Computed values

Yb2Ni12P7 (space group P-6, hexagonal) by r²SCAN+rVV10 → lattice parameter a 8.960 Å, c-axis length 3.614 Å; vs lab value: a = 9.051, c = 3.658 Å (diffraction)
Heusler Co2TiAl by RPBE → lattice parameter a 5.879 Å; vs lab value: a = 5.847 Å
Heusler Co2MnSi by MS2 → lattice parameter a 5.580 Å; vs lab value: a = 5.67 Å (L21)
rutile chromium dioxide by LDA → lattice parameter a 4.352 Å, c-axis length 2.856 Å; vs lab value: a = 4.41, c = 2.91 Å (tetragonal)
D03 trimanganese silicide by r²SCANh → lattice parameter a 6.066 Å; vs lab value: a = 5.722 Å (cubic DO3 (ordered Fe3Al type), powder X-ray diffraction)
alpha-CdSO4 (space group Pmn21) by B3LYP → lattice parameter a 6.543 Å, unit cell dimension b 4.869 Å, c-axis length 4.900 Å; vs lab value: a = 6.558, b = 4.698, c = 4.719 Å (diffraction, on the paper's own axes)
dysprosium(III) sulfide (Dy2S3) (space group Pnma, orthorhombic) by HSE06+D3 → lattice parameter a 7.154 Å, unit cell dimension b 3.824 Å, c-axis length 14.902 Å; vs lab value: a = 10.624, b = 3.866, c = 10.444 Å (X-ray diffraction, on the paper's own axes)
baryte (barium sulfate) by GGA-PBE → lattice parameter a 8.984 Å, unit cell dimension b 5.548 Å, c-axis length 7.259 Å; vs lab value: a = 8.884, b = 5.457, c = 7.157 Å (diffraction, on the paper's own axes)
K2ZnSn2Se6 (space group P4/ncc, tetragonal) by HSE → lattice parameter a 8.402 Å, c-axis length 19.757 Å; vs lab value: a = 8.151, c = 19.57 Å (293 K, diffraction)
Heusler Co2FeGe (space group Fm-3m) by optB86b-vdW → lattice parameter a 5.691 Å; vs lab value: a = 5.751 Å (polycrystal, XRD)
praseodymium arsenide (PrAs) (space group Fm-3m, cubic) by revPBE+D3 → lattice parameter a 5.996 Å; vs lab value: a = 6.01 Å (NaCl type, 298 K)
molybdenum diiodide (MoI2) (space group Cmce, orthorhombic) by r²SCAN+D3 → lattice parameter a 15.855 Å, unit cell dimension b 12.643 Å, c-axis length 12.637 Å; vs lab value: a = 15.803, b = 12.562, c = 12.562 Å (diffraction, on the paper's own axes)